Calculated properties

LaSbO4 (Cmc21) by SevenNet-l3i5 (machine-learned potential) (remark: without LO-TO splitting) => highest optical phonon frequency at Γ 707 cm⁻¹
hexagonal boron arsenide (P6$_3$/mmc, hexagonal), +3% (0001) biaxial strain by GFN1-xTB (tight binding) (remark: without LO-TO splitting) => highest optical phonon frequency at Γ 713 cm⁻¹ [observed: unstrained BAs (zinc blende, F-43m): highest zone-centre phonon 697.7 cm⁻¹ (single crystal, Raman spectroscopy)]